{"formula": "ScTiFe₄", "sg": "F-43m, no. 216", "xc": "DFT-PBEsol", "remark": "doubtful; without LO-TO splitting", "highest phonon wavenumber at q = 0 (without LO–TO splitting) [cm⁻¹]": 385}
{"formula": "Ca₃AsBrCl₂", "sg": "P4/mmm, no. 123", "xc": "DFT-r2SCAN", "wavenumber of the lowest-lying optical phonon at the Brillouin zone centre (negative if imaginary) [cm⁻¹]": 37.98, "average high-frequency dielectric constant": 4.237, "n∞ (orientational average)": 2.058}
{"formula": "TaRu3Al2", "sg": "P4/mmm", "xc": "DFT-HSE06", "mean atomic volume [A^3/atom]": 14.0}
{"formula": "Pt₃SO₅", "sg": "R3, no. 146", "xc": "r²SCAN+D3(BJ)", "hole effective mass (harmonic mean over directions) [m_e]": 1.771, "max. Γ phonon freq. (computed cell) [cm⁻¹]": 600.8}
{"formula": "MnFe2ZnN", "sg": "P4/mmm", "case": "+2% biaxial strain in the (110) plane, other dimensions held", "xc": "vdW-DF-C09", "magnetization M [Bohr magnetons per atom]": 1.43}
{"formula": "KBiTe₂", "sg": "R-3m, no. 166", "xc": "DFT (LDA)", "mean atomic volume [A^3/atom]": 34.8}
{"formula": "PBiO5", "sg": "C2/c", "xc": "vdW-DF", "calculated direct band gap [eV]": 0.548}
{"formula": "Hf₂TiSnC₄", "sg": "P3m1, no. 156", "xc": "SCAN+rVV10", "remark": "doubtful: the k-points may have missed a band edge, or a crossing of bands", "calculated bandgap [eV]": 1.31}
{"formula": "scandium orthotantalate (ScTaO₄)", "sg": "P2₁/c, no. 14", "xc": "mTASK", "CBM effective mass [m_e]": 0.72}
{"formula": "NbW2S4Te2", "sg": "Cm", "xc": "rVV10", "calculated bandgap [eV]": 0.00}
{"formula": "B₄AlN₂As₃", "sg": "R3m, no. 160", "xc": "DFT-r2SCAN", "remark": "without LO-TO splitting", "highest phonon wavenumber at q = 0 (without LO–TO splitting) [cm⁻¹]": 1062}
{"formula": "Hf2TiSSe5", "sg": "P3m1", "xc": "OFR2", "remark": "doubtful: the gap is so narrow that the bands may be crossed or inverted", "calculated direct band gap [eV]": 0.314}
{"formula": "Sn₂GeC₅", "sg": "P3m1, no. 156", "xc": "DFT-PBEsol", "mean atomic volume [A^3/atom]": 12.5}
{"formula": "Hf₂Zr₂CN₃", "sg": "Pmmm, no. 47", "xc": "OFR2", "calculated bandgap [eV]": 0.00}
{"formula": "Cu₄GaAl₃", "sg": "P4/mmm, no. 123", "xc": "DFT-HSE06", "electronic density of states near the Fermi level (within about 0.2 eV) [states/eV per atom]": 0.197}
{"formula": "Cu3AlS4", "sg": "I-42m", "xc": "DFT-HSE06", "electronic density of states near the Fermi level (within about 0.2 eV) [states/eV per atom]": 0.594}
{"formula": "ringwoodite (dimagnesium silicate)", "xc": "DFT-r2SCAN", "a-axis length [Å]": 8.062, "density [g/cm3]": 3.567, "avg. NN distance rNN [Å]": 1.778, "mean Si–neighbor distance (4 nearest neighbors) [Å]": 1.664, "experiment": "a = 8.065 Å (γ, spinel type (ringwoodite), single crystal), density 3.562 g/cm³ (ringwoodite)"}
{"formula": "NaLiS", "sg": "F-43m", "xc": "DFT-PBEsol", "remark": "doubtful", "hole effective mass (harmonic mean over directions) [m_e]": 0.868}
{"formula": "CsRbLa₂O₄", "sg": "P-6m2, no. 187", "xc": "N12", "average high-frequency dielectric constant": 3.831, "n∞ (orientational average)": 1.957, "double refraction (ne − no)": -0.126}
{"formula": "rhombohedral potassium metaniobate", "xc": "DFT-HSE06", "E_f [eV/atom]": -2.60, "experiment": "KNbO3 (orthorhombic perovskite, Amm2): formation enthalpy -1336 kJ/mol (powder, 298 K, oxide melt solution calorimetry with thermochemical cycle)"}
{"formula": "Ti₆N", "sg": "P-31m, no. 162", "case": "+0.5% biaxial strain in the (0001) plane", "xc": "PBEsol+DMFT", "maximum dynamically screened moment of a d shell in the paramagnetic state [Bohr magnetons]": 0.120, "largest instantaneous d-electron local moment [Bohr magnetons]": 1.634, "mass enhancement m*/m": 1.236}
{"formula": "HgTl₂PbCl₄", "sg": "C2/m, no. 12", "case": "-3% biaxial strain in the (100) plane", "xc": "SevenNet-l3i5 (machine-learned potential)", "mean atomic volume [A^3/atom]": 33.6}
{"formula": "LiNbIrTl", "sg": "F-43m, no. 216", "xc": "mBJ", "hole effective mass (harmonic mean over directions) [m_e]": 0.282}
{"formula": "Mo3SnS7Se", "sg": "P3m1", "xc": "rVV10", "wavenumber of the lowest-lying optical phonon at the Brillouin zone centre (negative if imaginary) [cm⁻¹]": 13.01}
{"formula": "BaZrAs₂O₈", "sg": "P-3, no. 147", "xc": "DFT-r2SCAN", "remark": "doubtful", "hole effective mass (harmonic mean over directions) [m_e]": 2.187}
{"formula": "NbRu₂", "sg": "Immm, no. 71", "xc": "DFT-r2SCAN", "wavenumber of the lowest-lying optical phonon at the Brillouin zone centre (negative if imaginary) [cm⁻¹]": 109.8}
{"formula": "Ag2Pb2BrCl5", "sg": "Cm", "xc": "DFT-r2SCAN", "CBM effective mass [m_e]": 0.81}
{"formula": "Ag₂ZnPbTe₄", "sg": "I-4, no. 82", "xc": "DFT-r2SCAN", "remark": "without LO-TO splitting", "highest phonon wavenumber at q = 0 (without LO–TO splitting) [cm⁻¹]": 169}
{"formula": "Ga2AlIn2Sb5", "sg": "R3m", "xc": "r²SCANh", "calculated bandgap [eV]": 0.60}
{"formula": "Ag₂Ga₂S₃Te", "sg": "C2, no. 5", "case": "+3% biaxial strain in the (001) plane", "xc": "DFT-HSE06", "calculated direct band gap [eV]": 1.716, "energy relative to the unstrained structure [meV atom⁻¹]": 9.942, "half-trace of the in-plane stress tensor (compression negative) [GPa]": 2.230}
{"formula": "Ga₃AlPSb₃", "sg": "Pmm2, no. 25", "xc": "PET-OMAD-S (machine-learned potential)", "Debye temperature from elastic constants [K]": 268.1}
{"formula": "Na2ZnSiS2Se2", "sg": "Fmm2", "xc": "DFT-r2SCAN", "wavenumber of the lowest-lying optical phonon at the Brillouin zone centre (negative if imaginary) [cm⁻¹]": 67.28}